Lu2NiSiS6 (space group P4/mmm) by PBE => DOS within ~0.2 eV of E$_{F}$ 0.393 states/eV per atom
NbHf$_{2}$CN$_{2}$ (space group Immm) by r²SCAN+rVV10 => DOS within ~0.2 eV of E$_{F}$ 0.291 states/eV per atom
LiCaAlP2 (space group Pmmm) by PBEsol+D3 => DOS within ~0.2 eV of E$_{F}$ 0.508 states/eV per atom
Na4VO4 (space group I-4) by PBE => DOS within ~0.2 eV of E$_{F}$ 0.204 states/eV per atom
Al$_{5}$Cu$_{2}$Ni$_{3}$ (space group P4/mmm), -3% uniaxial deformation along [110] by WC (remark: doubtful: the k-mesh, or the interpolation on it, may be too coarse) => DOS within ~0.2 eV of E$_{F}$ 0.275 states/eV per atom
ZrTaSe$_{4}$ (space group P2/m) by PBE+D3(BJ) => DOS within ~0.2 eV of E$_{F}$ 0.370 states/eV per atom
Pt$_{2}$LaSi$_{2}$ (space group I4/mmm) by WC => DOS within ~0.2 eV of E$_{F}$ 0.591 states/eV per atom
face-centered cubic cobalt by r²SCAN => DOS within ~0.2 eV of E$_{F}$ 0.643 states/eV per atom, average band velocity magnitude at E$_{F}$ 5.385 10⁵ m/s, spin polarisation of the electronic states near the Fermi level -60.84 %, Voigt–Reuss–Hill shear modulus 110.7 GPa, Hill-averaged Young's modulus 283.7 GPa, C$_{11}$ 291.8 GPa; vs measured: Young's modulus 199.7 GPa (β (fcc), 298 K), C11 225 GPa (298 K); Co (P63/mmc): shear modulus 76.5 GPa
NbMg$_{2}$GeO$_{6}$ (space group R3) by PBE => DOS within ~0.2 eV of E$_{F}$ 0.461 states/eV per atom
CoFe$_{2}$Mn (space group P3m1) by r²SCAN => DOS within ~0.2 eV of E$_{F}$ 1.259 states/eV per atom, average band velocity magnitude at E$_{F}$ 2.861 10⁵ m/s
ScTaCd2As2 (space group F222), on the lattice of ScTaGa2As2 by PBEsol => DOS within ~0.2 eV of E$_{F}$ 0.703 states/eV per atom
Cd$_{2}$Mn$_{6}$CN (space group P4/mmm) by PBE (remark: doubtful) => DOS within ~0.2 eV of E$_{F}$ 0.698 states/eV per atom
PtPdGe2 (space group Pmn21) by optB88-vdW => DOS within ~0.2 eV of E$_{F}$ 0.284 states/eV per atom
tantalum mononitride (space group P6$_{3}$/mmc), -1.5% (11-20) biaxial strain, out-of-plane dimension fixed by SCAN => DOS within ~0.2 eV of E$_{F}$ 0.146 states/eV per atom
CoPtRuTa (space group Pmmm), external pressure of 7.5 GPa by vdW-DF-cx => DOS within ~0.2 eV of E$_{F}$ 0.665 states/eV per atom, average band velocity magnitude at E$_{F}$ 3.896 10⁵ m/s
rutile tungsten dioxide by PBEsol => DOS within ~0.2 eV of E$_{F}$ 0.251 states/eV per atom
L10 ZnPt by PBE => DOS within ~0.2 eV of E$_{F}$ 0.229 states/eV per atom, average band velocity magnitude at E$_{F}$ 10.79 10⁵ m/s
AuTe₂Cl (space group No. 63) by r²SCAN (remark: doubtful) => DOS within ~0.2 eV of E$_{F}$ 0.078 states/eV per atom
Ag3Hg3Sn2 (space group Pmm2) by PBE+D3(BJ) => DOS within ~0.2 eV of E$_{F}$ 0.405 states/eV per atom
MnNbAs2 (space group P-3m1), +1% biaxial strain in the (0001) plane by r²SCAN => DOS within ~0.2 eV of E$_{F}$ 0.699 states/eV per atom, average band velocity magnitude at E$_{F}$ 3.403 10⁵ m/s, spin polarisation of the electronic states near the Fermi level -35.10 %, largest on-site spin moment 3.229 μB
Ag$_{2}$LiGe (space group Fm-3m), constrained to the LiAg$_{2}$In lattice by r²SCAN => DOS within ~0.2 eV of E$_{F}$ 0.257 states/eV per atom, average band velocity magnitude at E$_{F}$ 9.859 10⁵ m/s
TaTiO$_{4}$ (space group I-4m2), -1% uniaxial deformation along [100] by revPBE => DOS within ~0.2 eV of E$_{F}$ 0.640 states/eV per atom, spin polarisation of the electronic states near the Fermi level 88.91 %, largest on-site spin moment 0.693 μB
WZrSi$_{2}$ (space group Pmmm) by r²SCAN+rVV10 => DOS within ~0.2 eV of E$_{F}$ 0.524 states/eV per atom, average band velocity magnitude at E$_{F}$ 5.703 10⁵ m/s
corundum-type titanium sesquioxide, (10-10)-plane biaxial strain: -1% by PBE (remark: doubtful) => DOS within ~0.2 eV of E$_{F}$ 0.399 states/eV per atom